DFT results

## TiFe3 (Pm-3m)
DFT-PBEsol results
cell volume per atom: 11.5 Å3/atom

## BaLa2O4 (Cmcm)
MACE-MPA-0 (machine-learned potential) results
cell volume per atom: 18.6 Å3/atom

## Sn4Ge2S3Te3 (P3m1)
DFT (r2SCAN) results
cell volume per atom: 27.2 Å3/atom

## D022 NbAl3
HISS results
cell volume per atom: 15.6 Å3/atom

## Zr2AuNiCu2In2 (P-4m2)
r2SCAN+rVV10 results
cell volume per atom: 16.7 Å3/atom

## Ba6Zn2CdIn3 (Immm)
hybrid DFT (HSE06) results
cell volume per atom: 37.8 Å3/atom

## Ba2SrWO6 (C2/m)
PET-OMAD-S (machine-learned potential) results
cell volume per atom: 15.6 Å3/atom

## Ba2YFe3O8 (P4/mmm), (100) in-plane biaxial strain of -1.5%
DFT-PBEsol results
remark: doubtful
cell volume per atom: 11.8 Å3/atom

## AgBiSb2Te4 (Fmmm)
DFT-PBEsol results
cell volume per atom: 29.3 Å3/atom

## HfMn2Ga4 (Immm)
SevenNet-0 (machine-learned potential) results
cell volume per atom: 15.7 Å3/atom

## HfTaSeTe3 (Pm), (001) in-plane biaxial strain of +1%
r2SCAN+rVV10 results
cell volume per atom: 27.9 Å3/atom

## C5H5Cl3Ti (P21/m), external pressure of 0.5 GPa
HSE06+D3(BJ) results
cell volume per atom: 13.4 Å3/atom
experimental value: C5H5Cl3Ti (P21/m) at ambient pressure: volume 14.71 Å³/atom (296 K, diffraction)

## SiH2Br2 (C2/c), at 2 GPa
rVV10 results
cell volume per atom: 18.8 Å3/atom

## Cd3HgSe4 (Pm), (100) in-plane biaxial strain of -3.6%
DFT-PBEsol results
cell volume per atom: 27.2 Å3/atom

## TaFe4Zn (F-43m)
DFT (r2SCAN) results
cell volume per atom: 12.7 Å3/atom

## CsKOsO4 (I-4)
SOGGA11-X results
cell volume per atom: 26.3 Å3/atom

## MoPd3 (R-3m)
HSEsol results
cell volume per atom: 14.5 Å3/atom

## YMn2SnSi (I4mm)
MACE-MPA-0 (machine-learned potential) results
remark: not the ground state
cell volume per atom: 18.2 Å3/atom

## Hg2Zn5Se2Te5 (R3m)
PET-OMat-S (machine-learned potential) results
cell volume per atom: 29.9 Å3/atom

## half-Heusler TbNiBi
DFT-PBEsol results
cell volume per atom: 21.8 Å3/atom

## Mg3Cd3Se2Te4 (P3m1)
MACE-MPA-0 (machine-learned potential) results
cell volume per atom: 33.2 Å3/atom

## Ta6MoW4Ru (Imm2)
r2SCAN+rVV10 results
cell volume per atom: 16.4 Å3/atom

## TiGeO4 (Cm)
LAK results
cell volume per atom: 11.6 Å3/atom

## Fe2Co5 (R-3m)
DFT (r2SCAN) results
cell volume per atom: 11.2 Å3/atom

## AgCu6In (P-6m2)
DFT-PBEsol results
cell volume per atom: 13.2 Å3/atom

## U2Pt2Sn (P4/mbm)
DFT-PBEsol results
cell volume per atom: 21.2 Å3/atom

## Ti2Ag2ZnF14 (C2/m)
DFT-PBEsol results
cell volume per atom: 13.1 Å3/atom

## Ag4Au4Al (Cm), (001) in-plane biaxial strain of +1%
PET-MAD-S 1.6 (machine-learned potential) results
cell volume per atom: 17.4 Å3/atom

## Xe (Fm-3m)
PET-OMat-S+D3(BJ) (machine-learned potential) results
cell volume per atom: 62.8 Å3/atom

## AuSe (C2/c)
PET-OMat-S (machine-learned potential) results
cell volume per atom: 23.7 Å3/atom
experimental value: AuSe (C2/m): volume 23.02 Å³/atom (diffraction)

## Cd2AlO4 (I4/mmm)
SevenNet-l3i5 (machine-learned potential) results
cell volume per atom: 11.6 Å3/atom

## Cs2InBiI6 (Fm-3m), -1.5% biaxial strain in the (111) plane
DFT-PBEsol results
cell volume per atom: 46.9 Å3/atom